tolbachite (CuCl2) (C2/m): theory against experiment

Formation energy. Experiment gives -220.1 kJ/mol, or -0.7604 eV/atom (formation enthalpy, 298 K), -218 kJ/mol, or -0.753 eV/atom (formation enthalpy, 298 K) and -52.3 kcal/mol, or -0.756 eV/atom (formation enthalpy, 298 K). Calculations give -0.586 eV/atom with SevenNet-0+D3(BJ) (machine-learned potential), -0.567 eV/atom with PBE+D4, -0.633 eV/atom with vdW-DF-cx, -0.736 eV/atom with HSE06, -0.562 eV/atom with PBE, -0.728 eV/atom with HSE06+D3, -0.554 eV/atom with RPBE, -0.755 eV/atom with r2SCAN, -0.733 eV/atom with LDA, -0.679 eV/atom with vdW-DF3-opt2, -0.74 eV/atom with PBE0, -0.768 eV/atom with vdW-DF2, -0.558 eV/atom with PBEsol and -0.723 eV/atom with optB88-vdW.

Curie-Weiss temperature. Experiment gives -109 K (magnetic susceptibility). Calculations give -5.8 K with r2SCAN+U+rVV10.

Volume. Measurements give 21.92 Å³/atom (diffraction). Calculations give 27.94 Å³/atom with PBE, 21.54 Å³/atom with optB86b-vdW, 22.29 Å³/atom with PBEsol, 20.87 Å³/atom with revPBE+D3, 21.13 Å³/atom with r2SCAN+U+rVV10, 21.99 Å³/atom with MACE-MPA-0+D3(BJ) (machine-learned potential), 22.53 Å³/atom with PET-OMATPES (a learned potential that was trained on r2SCAN), at its own relaxed structure and not DFT's, 26.58 Å³/atom with PBE0, 22.86 Å³/atom with r2SCAN, 26.73 Å³/atom with HSE06, 21.82 Å³/atom with rVV10, 19.23 Å³/atom with LDA, 22.39 Å³/atom with SCAN and 21.53 Å³/atom with PBE+D3(BJ).